InCdMg [F-43m] | r²SCAN+D4 | volume 24.7 Å³ per atom
In6AsSb5 [P3m1] | PBEsol | elastic constant C44 18.35 GPa | Poisson's ratio (Hill average) 0.298 | Vickers hardness (empirical estimate) 3.104 GPa | longitudinal speed of sound in a polycrystal 3.553 km/s | transverse speed of sound in a polycrystal 1.906 km/s | elastic Debye temperature 196.4 K
AgPSe [Pnma] | optB86b-vdW | density of states within about 0.4 eV of the Fermi level 0.139 states/eV per atom
ordered Sn0.25Ge0.75 [R-3m], uniaxial strain ε = +2% along [11-20] | SevenNet-l3i5 (machine-learned potential) | volume 26.7 Å³ per atom
WIrO5 [I4mm] | HSE06 (remark: doubtful) | formation energy -1.13 eV per atom
CrSiTe3 [R-3], uniaxial strain ε = +1.6% along [1-100] | r²SCAN+rVV10 | theoretical band gap 0.59 eV [experiment: unstrained CrSiTe3 (layered rhombohedral R-3): band gap 0.4 eV (single crystal, 300 K, UV-visible absorption)]
HgSnSrO2Br2 [Cm], constrained to the SrSnHgO2Cl2 lattice | r2SCAN | mean distance to the nearest neighbour 2.413 Å | mean distance from the Br site to its first shell of neighbours 3.150 Å
NiIr2Zr [P4/mmm] | HSE06 | elastic constant C13 196.3 GPa | elastic constant C33 389.3 GPa | elastic constant C44 164.9 GPa | Poisson's ratio (Hill average) 0.271 | longitudinal speed of sound in a polycrystal 5.391 km/s | transverse speed of sound in a polycrystal 3.019 km/s
In4Co2Fe [I4/mmm] | r2SCAN (remark: doubtful) | elastic constant C44 68.70 GPa | Poisson's ratio (Hill average) 0.253 | longitudinal speed of sound in a polycrystal 4.053 km/s | transverse speed of sound in a polycrystal 2.332 km/s | elastic Debye temperature 296.3 K
In2Cu4TiHf [P4/mmm] | AM05 | formation energy -0.17 eV per atom
VZrHf2N4 [Pmm2] | r2SCAN | density of states within about 0.2 eV of the Fermi level 0.449 states/eV per atom
Sn3Zr2S4Se6 [P3m1] | r²SCAN+rVV10 | theoretical band gap 0.60 eV
YAlAs2 [P3m1] | PBEsol (remark: without LO-TO splitting) | highest zone-center phonon frequency 328 cm⁻¹
InZnSr4 [P4/mmm], uniaxial strain ε = -1.2% along [001] | SevenNet-0 (machine-learned potential) | lowest optical phonon at the zone centre (negative if imaginary) 22.43 cm⁻¹
SrRaSeTe [R3m], constrained to the BaSrSeTe lattice | SCAN+rVV10 | theoretical smallest direct gap 2.485 eV
WTeO6 [R-3] | DD-RSH-CAM | theoretical band gap 4.27 eV